Simulation summary

We ran r²SCAN+rVV10 on CdHg$_2$Se$_2$S (space group Cmc2$_1$) and found that its degree of elongation of the equilibrium particle shape is 1.47, its flatness of the equilibrium crystal shape is 1.137, its fraction of the Wulff shape covered by the predominant {hkl} family is 30 %, its weighted surface energy γ̄ (Wulff shape) is 0.36 J/m^2, its E$_{form}$ (5 nm NP) is -0.309 eV atom⁻¹ and its ECS sphericity is 0.90.
We ran DFT-HSE06 on InBiO$_4$ (space group P2/c) and found that its calculated direct gap E$_g$^dir is 1.16 eV and its calculated band gap with SOC is 1.20 eV.
When Sr$_{24}$Nb$_{15}$O$_{64}$Se (space group R3m) is calculated with DFT-r2SCAN, the ρ$_{calc}$ is 4.71 g cm⁻³, the energy relative to the most stable decomposition products is 74 meV per atom and the E$_{coh}$ per atom is 6.18 eV atom⁻¹.
When W$_2$CuTbO$_8$ (space group P$\bar{1}$) is calculated with DFT-r2SCAN, the atomic volume is 12.3 Å³/atom. When W2CuTbO8 (P-1) is measured, the volume is 12.53 Å³/atom (diffraction).
When the (10$\bar{1}$1) facet of InTi$_2$C (space group P6$_3$/mmc) is calculated with DFT-r2SCAN, the surface formation energy is 2.03 J/m^2.
We ran r²SCAN+rVV10 on the (001) facet of defect stannite In$_2$HgTe$_4$ and found that its surface formation energy is 0.30 J/m^2.
When PrLu$_8$Y$_7$O$_{32}$ (space group Cm) is calculated with DFT-r2SCAN, the G is 66 GPa and the Young modulus is 174 GPa.
When AlFeMn (space group P6$_3$/mmc) is calculated with DFT-r2SCAN, the bulk modulus K is 136 GPa.
We ran DD-RSH-CAM with spin-orbit coupling on Mg$_5$Se$_4$S (space group Immm) and found that its calculated minimum direct energy gap less the fundamental gap with the dielectric-dependent range-separated hybrid DD-RSH-CAM is 0.02 eV.
We ran DFT-r2SCAN on stannite CdCu$_2$GeS$_4$ and found that its ΔH$_f$ is -0.53 eV atom⁻¹.
We ran DFT-r2SCAN on the (01$\bar{1}$) facet of Ga$_4$Fe$_3$Si (space group P$\bar{1}$) (remark: perhaps lowered by a distortion) and found that its surface formation energy is 1.08 J/m^2.
When the (001) facet of Cs$_2$NiN$_4$O$_{12}$ (space group P$\bar{1}$) is calculated with r²SCAN+rVV10 (remark: about 0.6 eV less on a face of like energy), the electron affinity (semilocal DFT) is 3.04 eV and the ionisation potential from a semi-local functional is 6.18 eV.
When Ti$_7$AlN$_8$ (space group Fm$\bar{3}$m) is calculated with DFT-PBEsol, the ΔH$_f$ is -1.80 eV atom⁻¹.
When NiSi (space group Pmmn) is calculated with DFT-r2SCAN, the bulk modulus K is 186 GPa. As measured, it has a bulk modulus of 162 GPa (powder, 300 K, diamond anvil cell XRD to 44 GPa).
We ran DFT-r2SCAN on NbZr$_2$Si$_2$ (space group P4/mbm) and found that its atomic volume is 17.8 Å³/atom.
We ran r²SCAN+U on the (100) surface of spinel CdFe2O4 (space group Fd-3m) (remark: may be polar) and found that its surface formation energy is 1.39 J/m^2.
When IrInO$_4$ (space group P2$_1$/c) is calculated with r²SCAN+rVV10, the atomic volume is 11.7 Å³/atom.
We ran DFT-r2SCAN on the (012) facet of Sn$_3$InNb$_{12}$ (space group Pmmm) and found that its surface formation energy is 2.10 J/m^2.
We ran the study of a defect (r²SCAN, against HSE06's band edges) on a Fe interstitial (Fe$_\text{i}$) in corundum-type Ta$_2$Mg$_4$O$_9$ and found that its defect formation energy at mid-gap under the most favorable growth conditions is 1.39 eV and its interstitial formation energy at mid-gap (elemental reference) is 1.39 eV.
We ran DFT-PBEsol on Pd$_{72}$MnSi$_{23}$ (space group P1) and found that its ΔH$_f$ is -0.62 eV atom⁻¹.
We ran DFT-r2SCAN on Ti3P (space group P42/n) and found that its G is 87 GPa and its Young modulus is 220 GPa.
We ran DFT-r2SCAN on the (110) facet of TaHf$_4$ScGe$_4$ (space group P4/m) and found that its surface formation energy is 1.76 J/m^2.
When TiHf$_4$C$_5$ (space group R$\bar{3}$m) is calculated with DFT-r2SCAN, the ρ$_{calc}$ is 11.33 g cm⁻³, the energy relative to the most stable decomposition products is 29 meV per atom, the E$_{coh}$ per atom is 7.89 eV atom⁻¹ and the N(E$_F$) is 0.12 per eV per atom.
We ran DFT-r2SCAN on the (31$\bar{1}$) facet of Ni$_5$B$_2$ (space group C2/c) (no spin) and found that its surface formation energy is 2.68 J/m^2.